First-principles data

cuprite (cuprous oxide)
functional: PBE
remark: without LO-TO splitting
ω$_{max}$(Γ): 603 1/cm
experimental value: highest zone-centre phonon = 605 cm⁻¹ (cuprite, single crystal, infrared reflectance with Kramers-Kronig transformation)

Ru$_{2}$LaBaO$_{6}$ in Fm$\bar{3}$m, #225
functional: SevenNet-l3i5 (machine-learned potential)
remark: without LO-TO splitting
ω$_{max}$(Γ): 600 1/cm

ZnBeS$_{2}$ in R3m, #160, biaxial ε$_{∥}$ = +2%, (0001) plane
functional: PBEsol
remark: without LO-TO splitting
ω$_{max}$(Γ): 570 1/cm

Al$_{2}$CuIr in P4/mmm, #123, at 4 gigapascals
functional: PET-MAD-S 1.6 (machine-learned potential)
remark: without LO-TO splitting
ω$_{max}$(Γ): 396 1/cm